Calculated properties

AuCuSn₂ (space group P3̄m1) was studied in DFT (PBEsol), where its cell parameter a equals 4.226 Å, its length of lattice vector c equals 5.251 Å, its mass per unit volume equals 10.18 g cm⁻³, its nearest-neighbor distance averaged over all atoms equals 2.671 Å and its minimum atomic pair distance r_min equals 2.625 Å. Experimentally, AuCuSn2 (P-3m1) has a = 4.26, c = 5.269 Å (single crystal, X-ray diffraction).

CoCu2Ti (space group P4mm) was studied in DFT (PBEsol), where its average volume per atom equals 12.1 A^3/atom.

Within DFT (PBE), Sc₃Al₂N₅ (110) (space group I4/mmm) (4.3 Å film) is found to have an electron affinity (EA) of 2.29 eV.

WRuO₄ (010) (space group Cmmm) (3.4 Å film) was studied in DFT (PBEsol), where its nearest-neighbor distance averaged over all atoms equals 1.937 Å, its distance between the top and bottom atomic planes of the slab equals 2.600 Å and its minimum atomic pair distance r_min equals 1.904 Å.